First-principles data

1. cubic Cs2CuSbCl6: r²SCAN volume 28.0 Å³/atom
2. Hf3Ge2 in P4/mbm, no. 127, ε_biax = -3.6% in the (001) plane: r²SCAN volume 17.9 Å³/atom
3. Au4AgGa in Cmmm, no. 65: r²SCAN volume 17.3 Å³/atom
4. AgCu3Zn4 in P4/mmm, no. 123: PET-OMat-S (machine-learned potential) volume 13.8 Å³/atom
5. W2CoNiSi2 in R-3m: HSE volume 14.4 Å³/atom
6. Cu2GeTe3 (copper germanium telluride) in Imm2, no. 44, at a pressure of 2 GPa: GGA-PBEsol volume 25.4 Å³/atom
7. anorpiment (As2S3) in P-1, at 2 GPa: PBEsol+D3(BJ) volume 19.9 Å³/atom [measured: As2S3 (P-1) at ambient pressure: volume = 24.42 Å³/atom (diffraction)]
8. C10H4F2O2Te in Pnma, no. 62: rVV10 volume 12.0 Å³/atom
9. Ta2AgCo3Ni2 in Cmmm, no. 65: GGA-PBEsol volume 12.5 Å³/atom
10. Mn2FeAl3 in P4/mmm, no. 123, ε_biax = +2% in the (001) plane: GGA-PBEsol volume 12.4 Å³/atom
11. SnGe12Pb3 in Pm, no. 6: PET-OMat-S (machine-learned potential) volume 28.1 Å³/atom
12. TaMnAl2 in P4/mmm: r²SCAN (remark: doubtful: it relaxed to a cell whose proportions differ from the given one's by over 8%) volume 15.3 Å³/atom